Computed values

With r2SCAN, we obtain for cadmium tin arsenide (CdSnAs2) (R-3m) a polycrystalline longitudinal elastic wave velocity v_l of 4.022 km/s, an aggregate shear-wave velocity V_S of 2.091 km/s and a θ_D from the mean sound velocity of 245.6 K. Experiment gives CdSnAs2 (I-42d) a transverse speed of sound of 2.06 km/s. Experiment gives CdSnAs2 (chalcopyrite, I-42d) a Debye temperature of 228 K (ceramic, calorimetric, heat capacity).
With EAM (force field), we obtain for L12 AgPt3 (Pm-3m) a polycrystalline longitudinal elastic wave velocity v_l of 4.245 km/s, an aggregate shear-wave velocity V_S of 1.843 km/s and a θ_D from the mean sound velocity of 250.9 K.
With MACE-MPA-0 (machine-learned potential), we obtain for SnCd2SiO6 (Fm-3m) a polycrystalline longitudinal elastic wave velocity v_l of 5.646 km/s, an aggregate shear-wave velocity V_S of 1.952 km/s and a θ_D from the mean sound velocity of 296.4 K.
Calculations on Ga2In2P2SbAs (Cm) with PET-MAD-S 1.6 (machine-learned potential) yield a polycrystalline longitudinal elastic wave velocity v_l of 4.512 km/s, an aggregate shear-wave velocity V_S of 2.534 km/s and a θ_D from the mean sound velocity of 284.8 K.
Calculations on Tl4Ag (Im-3m) (P = 2 GPa) with MACE-MPA-0 (machine-learned potential) yield a polycrystalline longitudinal elastic wave velocity v_l of 2.051 km/s, an aggregate shear-wave velocity V_S of 0.818 km/s and a θ_D from the mean sound velocity of 88.17 K.
Calculations on C15 Os2Th with PET-OMat-S (machine-learned potential) yield a polycrystalline longitudinal elastic wave velocity v_l of 3.610 km/s, an aggregate shear-wave velocity V_S of 1.038 km/s and a θ_D from the mean sound velocity of 131.4 K.
Calculations on zinc blende magnesium telluride with MACE-MPA-0 (machine-learned potential) yield a polycrystalline longitudinal elastic wave velocity v_l of 3.736 km/s, an aggregate shear-wave velocity V_S of 1.772 km/s and a θ_D from the mean sound velocity of 183.0 K.
Calculations on SnS (Fm-3m) (on the lattice of SnSe) with SevenNet-0 (machine-learned potential) yield a polycrystalline longitudinal elastic wave velocity v_l of 3.521 km/s, an aggregate shear-wave velocity V_S of 2.001 km/s and a θ_D from the mean sound velocity of 218.6 K. As measured, unstrained SnS (Pnma) has a longitudinal speed of sound of 3715 m/s, or 3.715 km/s (ultrasonic pulse echo) and a transverse speed of sound of 1701 m/s (ultrasonic pulse echo). As measured, unstrained SnS (orthorhombic, Pnma) has a Debye temperature of 270 K (80 K).